We ran DFT-PBEsol on rhombohedral Sc₂In₂GaN₅ [R3m] (+2% uniaxial deformation along [0001]) and found that its average volume per atom is 11.5 Å³/atom.

When hexagonal tantalum diboride (P = 6 GPa) is calculated with DFT-PBEsol, the average volume per atom is 8.9 Å³/atom. When TaB2 (P6/mmm) at ambient pressure is measured, the volume is 8.98 Å³/atom (diffraction).

We ran PET-MAD-S 1.6 (machine-learned potential) on cubic nickel disilicide [Fm3̄m] and found that its average volume per atom is 12.9 Å³/atom. Experiment gives it a volume of 13.17 Å³/atom (diffraction).

We ran r²SCAN+rVV10 on hexagonal SrSnS₃ [P6₃mc] and found that its average volume per atom is 25.4 Å³/atom.

When monoclinic BaYbMg₄Bi₄ [C2/m] is calculated with DFT-PBEsol, the average volume per atom is 31.3 Å³/atom.

When CoPt2Cu2 [R3m] (+3% uniaxial strain along [11-20]) is calculated with DFT-PBEsol, the average volume per atom is 13.1 Å³/atom.

When rhombohedral Ge₃Si [R3m] is calculated with GFN1-xTB (tight binding), the average volume per atom is 23.7 Å³/atom.

When trigonal Te [P3221] (-0.5% uniaxial strain along [1-100]) is calculated with PBEsol+D3(BJ), the average volume per atom is 30.8 Å³/atom. When unstrained Te (P3121) is measured, the volume is 33.99 Å³/atom (diffraction).

When Si8C7Ge [Pm] is calculated with PET-OMAD-S (machine-learned potential), the average volume per atom is 11.4 Å³/atom.

We ran PET-OMat-S (machine-learned potential) on trigonal Mn₃Ag₂Cu [P3m1] and found that its average volume per atom is 14.7 Å³/atom.

We ran DFT-PBE on cubic vanadium mononitride and found that its average volume per atom is 8.8 Å³/atom. Experiment gives it a volume of 8.77 Å³/atom (diffraction).

We ran DFT (LDA) on ZnGeN2 [P-6m2] and found that its average volume per atom is 12.2 Å³/atom. Experimentally, ZnGeN2 (Pna21) has a volume of 11.40 Å³/atom (diffraction).

We ran DFT-PBE on L12 TiPd₃ and found that its average volume per atom is 15.1 Å³/atom. When TiPd3 (Pm-3m) is measured, the volume is 13.94 Å³/atom (diffraction).

When cubic Sc₃BSn [Pm3̄m] is calculated with DFT-PBE, the average volume per atom is 20.2 Å³/atom. In the lab, it shows a volume of 19.10 Å³/atom (diffraction).

We ran DFT-r2SCAN on rhombohedral Sn₂GeSi₇ [R3m] (+3% (0001) biaxial strain) and found that its average volume per atom is 24.2 Å³/atom.

When PbSnTe2 [R-3m] is calculated with MACE-MPA-0 (machine-learned potential), the average volume per atom is 34.1 Å³/atom.